First-principles data

Within r²SCAN-L, In₄N₃P in #8 is found to have a V/N of 18 Å³/atom.

Within LDA, inverse spinel MgIn₂O₄ in #74 is found to have a computed energy band gap of 1.4 eV.

3C-SiC in F-43m (+1% biaxial strain in the (111) plane, other dimensions held) was studied in PBEsol, where its lowest Γ-point phonon frequency excluding acoustic modes (imaginary reported as negative) equals 767.6 cm⁻¹.

Within HISS, MgY₂Cu in #123 (on the lattice of MgY2Ag) is found to have an electronic density of states near the Fermi level (within about 0.2 eV) of 0.673 states/eV per atom and a mean Fermi velocity ⟨vF⟩ of 4.564 10⁵ m/s.

Within r2SCAN, LaZn₄ in #139 is found to have a ρ of 7.025 g/cm3, a ⟨dNN⟩ of 2.578 Å, a lattice parameter along the a axis of 6.251 Å, a c-axis length of 4.845 Å and a Zn-site bond length averaged over the 9 nearest neighbours of 2.877 Å.

CsRbPbBrI₃ in #44 was studied in optB88-vdW, where its electron band mass equals 0.22 mₑ.

Within r2SCAN, LaAg₂Zn in #166 (on the lattice of SrAg2Zn) is found to have a computed energy band gap of 0.0 eV.

Pb₂Sn₂S₃Se in #166 (-3% uniaxial strain along [0001]) was studied in MACE-MPA-0 (machine-learned potential), where its V/N equals 27 Å³/atom.

Within PBEsol, MgIr₂Sn₂ in #164 is found to have a ρ0λ within the basal plane of 11.27 10⁻¹⁶ Ω m², a c-axis resistivity scaling figure of merit (ρ0λ) of 19.54 10⁻¹⁶ Ω m², an isotropic Poisson ratio (VRH) of 0.320, an aggregate compressional wave velocity VP of 4.328 km s⁻¹, an isotropic aggregate VS of 2.227 km s⁻¹ and a θD^el of 280.0 K.

ZrRhPtIn in #119 was studied in HSE06 (remark: doubtful: it includes the strain energy of another functional's geometry), where its formation energy equals -1.0 eV per atom.

Sr₂CoZnO₂Se₂ in #156 (-0.5% uniaxial strain along [11-20]) was studied in r2SCAN (remark: not the ground state; without LO-TO splitting), where its highest phonon wavenumber at q = 0 (without LO–TO splitting) equals 630 cm⁻¹.

Within HSE06, V2GaC in P63/mmc (-1.5% biaxial strain in the (0001) plane) is found to have a V/N of 11 Å³/atom.

anhydrite II (CaSO₄) (-0.8% uniaxial strain along [100]) was studied in MS2, where its computed energy band gap equals 6.6 eV.

CuCNTe in #160 was studied in r2SCAN, where its bulk elastic modulus equals 40 GPa.

Within r²SCAN+D3(BJ)+SOC, Ti₃Ru in #71 is found to have a V/N of 15 Å³/atom.

Within SCAN, TlTaF₆ in #225 (remark: doubtful: it includes the strain energy of another functional's geometry) is found to have a formation energy of -3.1 eV per atom.

CaLaIn4 in Imm2 (-3% uniaxial strain along [100], other dimensions held) was studied in rVV10, where its electronic density of states near the Fermi level (within about 0.2 eV) equals 0.558 states/eV per atom.

Within r²SCAN+D3(BJ), CdBeZn₂S₄ in #156 (+4.5% shear strain between [1-100] and [0001]) is found to have an average high-frequency dielectric constant of 5.337 and a long-wavelength refractive index n∞ averaged over polarisation directions of 2.310.

Within r2SCAN, ZnNbF₆ in #149 (+1.6% biaxial strain in the (0001) plane) is found to have a computed energy band gap of 0.0 eV.

Measurements on CsTaN2 (Fd-3m) find a band gap of 2.2 eV (powder, diffuse reflectance). Within N12-SX, filled β-cristobalite-type CsTaN₂ in #227 is found to have a computed energy band gap of 3.3 eV.

When unstrained LuPO4 (I41/amd) is measured, the thermal conductivity is 11.97 W/(m K) (polycrystal, 98% dense, 293 K, from thermal diffusivity and specific heat). Within r2SCAN, zircon-type LuPO₄ (-3% uniaxial strain along [001]) is found to have a lowest Γ-point phonon frequency excluding acoustic modes (imaginary reported as negative) of 111.2 cm⁻¹, a lattice thermal conductivity (κxx + κyy + κzz)/3 at 300 K of 17.13 W m-1 K-1, a lattice contribution to the thermal conductivity normal to the c axis at 300 K of 14.86 W m-1 K-1, a κL,c(300 K) of 21.67 W m-1 K-1 and a directionally averaged lattice thermal conductivity at 300 K without isotope scattering of 17.15 W m-1 K-1.

Within LDA, Y₂ScPt₆Pd₃ in #12 (+1.5% biaxial strain in the (010) plane) is found to have an electronic density of states near the Fermi level (within about 0.4 eV) of 0.707 states/eV per atom.

Experiment gives unstrained NiMn (Pm-3m) a volume of 13.23 Å³/atom (diffraction). Within HSE06, B2 NiMn in Pm-3m (+1.5% uniaxial strain along [111]) is found to have a V/N of 13 Å³/atom.

Cd₄HgSTe₄ in #160 was studied in PET-OMAD-S (machine-learned potential) (remark: without LO-TO splitting), where its highest phonon wavenumber at q = 0 (without LO–TO splitting) equals 262 cm⁻¹.

Cd2HgS3 in Cmc21 was studied in r2SCAN, where its computed energy band gap equals 1.0 eV.

Pb₂Zn₃S₃Se₂ in #160 (on the lattice of Hg2Zn3S3Se2) was studied in r2SCAN, where its ⟨dNN⟩ equals 2.418 Å and its Pb-site bond length averaged over the 4 nearest neighbours equals 2.784 Å.

Within r²SCAN+rVV10, GeSbSe₃ in #160 is found to have a formation energy of -0.2 eV per atom.

Hf₄AgZn in #123 was studied in PBEsol, where its computed energy band gap equals 0.0 eV.

Within PET-OMat-S (machine-learned potential), BaCuAgGeS₃Se in #1 is found to have a formation energy of -0.8 eV per atom.

Within PBEsol+SOC, Cu₂MoBr₆ in #148 (-2.4% biaxial strain in the (0001) plane) is found to have a magnetic moment of 0.2 μB per atom.

Within PBEsol, MgCdSi₂P₄ in #82 is found to have a C13 of 65.96 GPa, a C33 of 95.69 GPa, a C44 of 51.01 GPa, an isotropic Poisson ratio (VRH) of 0.302, an aggregate compressional wave velocity VP of 6.372 km s⁻¹ and an isotropic aggregate VS of 3.393 km s⁻¹.

Within PBEsol, GaAlP2 in P-4m2 (+3% uniaxial strain along [100], other dimensions held) is found to have a strain energy of 8.535 meV per atom and a uniaxial normal stress (compression negative) of 4.499 GPa.